Simulation summary

Au2InGaO4 [C2/m, monoclinic], -1% axial strain in the [001] direction | r2SCAN meta-GGA | lattice constant a: 12.46 Å | lattice constant b: 3.162 Å | lattice constant c: 5.440 Å | density: 10.04 g/cm³ | mean distance to the nearest neighbour: 2.036 Å | shortest distance from Ga to its first shell of neighbours: 1.976 Å
Sr3AlAs3 [Cmce, orthorhombic], -4.5% axial strain in the [100] direction | r2SCAN meta-GGA | lattice constant a: 18.36 Å | lattice constant b: 6.718 Å | lattice constant c: 12.80 Å | density: 4.331 g/cm³ | mean distance to the nearest neighbour: 2.721 Å | shortest distance from Sr to its first shell of neighbours: 3.051 Å; vs experiment: Sr3AlAs3 (Cmce): a = 19.149, b = 6.565, c = 12.687 Å (200 K, diffraction, on the paper's own axes); unstrained Sr3AlAs3 (orthorhombic): density 4.29 g/cm³ (200 K, from X-ray cell)
In2Ga3AlN6 [P3m1, trigonal], biaxially strained by -1.6% in the (11-20) plane | GGA-PBE | lattice constant a: 3.289 Å | lattice constant c: 16.05 Å | density: 5.988 g/cm³ | mean distance to the nearest neighbour: 1.963 Å | shortest distance from N to its first shell of neighbours: 1.881 Å | longest distance from N to its first shell of neighbours: 2.177 Å
CaHfNi2C2 [P-4m2, tetragonal], biaxially strained by -2% in the (001) plane | DFT-LDA | lattice constant a: 3.458 Å | lattice constant c: 6.639 Å | density: 7.531 g/cm³ | mean distance to the nearest neighbour: 1.954 Å | shortest distance from C to its first shell of neighbours: 1.731 Å | longest distance from C to its first shell of neighbours: 1.731 Å
YCr3ZnO8 [P3m1, trigonal] | PBE+U | lattice constant a: 5.954 Å | lattice constant c: 5.076 Å
ordered Hf0.75Ti0.25V2 [R3m, rhombohedral] | GGA-PBE | lattice constant a: 5.167 Å | lattice constant c: 24.92 Å
CuCo2As2O8 [P1, triclinic] | PBE+U | lattice constant a: 5.129 Å | lattice constant b: 5.431 Å | lattice constant c: 6.775 Å
Ni2P [P-62m, hexagonal], -2.4% axial strain in the [0001] direction | GGA-PBE | lattice constant a: 5.933 Å | lattice constant c: 3.283 Å | density: 7.385 g/cm³ | mean distance to the nearest neighbour: 2.268 Å | shortest distance from Ni to its first shell of neighbours: 2.219 Å | longest distance from Ni to its first shell of neighbours: 2.644 Å; vs experiment: unstrained Ni2P (Fe2P type, P-62m): a = 5.864, c = 3.385 Å (915 degrees noted beside entry); unstrained Ni2P (hexagonal, P-62m): density 7.33 g/cm³
In2Ga3N2As3 [Imm2, orthorhombic], +1% axial strain in the [100] direction | GGA-PBE | lattice constant a: 3.919 Å | lattice constant b: 3.879 Å | lattice constant c: 26.77 Å | density: 5.643 g/cm³ | mean distance to the nearest neighbour: 2.324 Å | shortest distance from As to its first shell of neighbours: 2.441 Å
InAlNSb [P3m1], +2% uniaxial strain along [0001] | GGA-PBE | lattice constant a: 3.919 Å | lattice constant c: 6.741 Å | density: 5.141 g/cm³ | mean distance to the nearest neighbour: 2.181 Å | shortest distance from N to its first shell of neighbours: 1.880 Å | longest distance from N to its first shell of neighbours: 1.880 Å
GeSb2Te4 [R-3m], -0.5% biaxial strain in the (0001) plane | GGA-PBEsol | lattice constant a: 4.225 Å | lattice constant c: 39.04 Å | density: 6.823 g/cm³ | mean distance to the nearest neighbour: 2.978 Å | shortest distance from Te to its first shell of neighbours: 2.927 Å | longest distance from Te to its first shell of neighbours: 3.242 Å; vs experiment: unstrained GeSb2Te4 (stable, layered, R-3m): a = 4.24, c = 41.125 Å, density 6.467 g/cm³ (calculated from lattice parameters)
YScSb4 [Amm2], -3.6% biaxial strain in the (100) plane | GGA-PBE | lattice constant a: 4.680 Å | lattice constant b: 4.158 Å | lattice constant c: 15.92 Å | density: 6.658 g/cm³ | mean distance to the nearest neighbour: 3.096 Å | shortest distance from Sc to its first shell of neighbours: 3.082 Å
ordered Ga0.5Al0.5N [P3m1, trigonal] | GGA-PBEsol | lattice constant a: 3.146 Å | lattice constant c: 5.096 Å | density: 4.741 g/cm³ | mean distance to the nearest neighbour: 1.909 Å | shortest distance from Al to its first shell of neighbours: 1.898 Å | longest distance from Al to its first shell of neighbours: 1.906 Å
Zr3Mo3Si2 [R32, rhombohedral], biaxially strained by +2% in the (0001) plane | GGA-PBEsol | lattice constant a: 7.389 Å | lattice constant c: 8.615 Å | density: 7.554 g/cm³ | mean distance to the nearest neighbour: 2.617 Å | shortest distance from Mo to its first shell of neighbours: 2.571 Å | longest distance from Mo to its first shell of neighbours: 3.204 Å
A15 Nb3Au, -2% axial strain in the [111] direction | r2SCAN meta-GGA | lattice constant a: 5.207 Å | density: 11.20 g/cm³ | mean distance to the nearest neighbour: 2.678 Å | shortest distance from Nb to its first shell of neighbours: 2.604 Å | longest distance from Nb to its first shell of neighbours: 3.252 Å | mean transverse strain: 0.809 %; vs experiment: unstrained Nb3Au (Pm-3n): a = 5.203 Å
ordered In0.5Al0.5Sb [Amm2, orthorhombic] | r2SCAN meta-GGA | lattice constant a: 5.511 Å | lattice constant b: 5.707 Å | lattice constant c: 6.903 Å | density: 5.894 g/cm³ | mean distance to the nearest neighbour: 2.859 Å
Ag5AuIn2 [C222, orthorhombic], +0.8% axial strain in the [010] direction | GGA-PBEsol | lattice constant a: 5.793 Å | lattice constant b: 8.441 Å | lattice constant c: 5.811 Å | density: 11.29 g/cm³ | mean distance to the nearest neighbour: 2.897 Å | shortest distance from Ag to its first shell of neighbours: 2.896 Å
GeBiSbSe4 [R3m] | PBE+D3(BJ) | lattice constant a: 3.854 Å | lattice constant c: 39.54 Å | density: 7.045 g/cm³ | mean distance to the nearest neighbour: 2.767 Å
BiVC2 [P6_3mc, hexagonal], biaxially strained by -2.4% in the (0001) plane | PBE+D3(BJ) | lattice constant a: 3.268 Å | lattice constant c: 13.85 Å | density: 7.361 g/cm³ | mean distance to the nearest neighbour: 2.003 Å | shortest distance from C to its first shell of neighbours: 1.909 Å | longest distance from C to its first shell of neighbours: 1.932 Å
SrPbGe2O6 [P4/mmm, tetragonal] | GGA-PBEsol | lattice constant a: 5.407 Å | lattice constant c: 3.828 Å | density: 7.955 g/cm³ | mean distance to the nearest neighbour: 2.069 Å
NiVF5 [C2/c, monoclinic] | PBE+U | lattice constant a: 8.649 Å | lattice constant b: 6.263 Å | lattice constant c: 7.586 Å | β of the conventional cell: 116.7 °
RbKCu2O4 [Amm2], +0.8% biaxial strain in the (001) plane | GGA-PBEsol | lattice constant a: 5.471 Å | lattice constant b: 4.714 Å | lattice constant c: 11.53 Å | density: 3.525 g/cm³ | mean distance to the nearest neighbour: 2.047 Å | shortest distance from Rb to its first shell of neighbours: 2.728 Å
Mn2PCl [P3m1], spins alternating (0001) planes | GGA-PBEsol | lattice constant a: 2.940 Å | lattice constant c: 7.654 Å | density: 5.109 g/cm³ | mean distance to the nearest neighbour: 2.231 Å
PbZnSSe [Pmm2, orthorhombic] | GGA-PBE | lattice constant a: 4.139 Å | lattice constant b: 5.559 Å | lattice constant c: 4.626 Å | density: 5.984 g/cm³ | mean distance to the nearest neighbour: 2.595 Å